When the bcc Sr (111) surface (13.5 Å film) is calculated with PBEsol+D3(BJ), the electronic DOS in a window of about ±0.2 eV centered on the Fermi energy is 1.540 states/eV per atom.
When Bi2CTi6 (I4/mmm) is calculated with MACE-MPA-0 (machine-learned potential) (remark: doubtful: it relaxed to a cell whose proportions differ from the given one's by over 8%), the heat of formation is -0.32 eV per atom.
We ran r²SCAN on Sn2TiO4 (P42/mbc) and found that its cell length a is 8.541 angstrom and its length of lattice vector c is 5.935 angstrom. Experiment gives Sn2TiO4 (P42/mbc) a = 8.492, c = 5.923 Å (X-ray diffraction).
When the (100) surface of Nb2IrSi2 (P4/mbm) (12.2 Å film) is calculated with rMGGAC, the E_vac − EF is 4.30 eV.
When the (010) surface of Li2TlCl3 (Immm) (7.7 Å film) is calculated with HSE06, the electron affinity (EA) is 2.69 eV.
When AlAuC2V4 (P-6m2) is calculated with HSE06, the computed bandgap is 0.00 eV.
When PtSe (Fm-3m) is calculated with BEEF-vdW, the atomic volume is 19.0 A^3/atom.
We ran PBEsol on the Ag2Al3Cu7 (010) surface (Imm2) (16.6 Å film) and found that its E_vac − EF is 4.54 eV.
When a Pt atom occupying a Rh lattice site in A15 Cr3Rh (Pm-3n) (1 in 8) is calculated with PBEsol, the electronic DOS in a window of about ±0.4 eV centered on the Fermi energy is 1.408 states/eV per atom.
We ran r²SCAN on a Ge atom occupying an Al lattice site in AlV7 (R-3m) (1 in 4) and found that its energy of substitution is -0.38 eV.
When the AsBa2GeN (010) surface (P2_1/m) (6.3 Å film) is calculated with HSE12, the computed bandgap is 0.85 eV.
We ran PBEsol on the CoMn2Zn (110) surface (P4mm) (8.0 Å film) (remark: doubtful) and found that its magnetic moment per atom is 1.00 Bohr magnetons per atom.
When a neutral Sc interstitial in Sc8InS4 (I4/m) (26-atom cell) is calculated with r2SCAN+rVV10, the electronic DOS in a window of about ±0.4 eV centered on the Fermi energy is 0.697 states/eV per atom.
We ran HSEsol+SOC on the (100) surface of In2Ga3P5 (I-4m2) (5.9 Å film) and found that its computed minimum direct band gap is 1.402 eV. When Ga0.6In0.4P (alloy, F-43m) is measured, the band gap is 1.85 eV (approximate; 30-35 nm film made by In ion implantation of GaP(111) and annealing).
When the Rh5V4 (100) surface (I4/mmm) (8.0 Å film) is calculated with PBEsol, the E_vac − EF is 4.38 eV.
We ran LDA on B2Nb3 (P4/mbm) and found that its computed bandgap is 0.00 eV. Measurements on B2Nb3 (P4/mbm) find a band gap of 0 eV (metallic, no gap).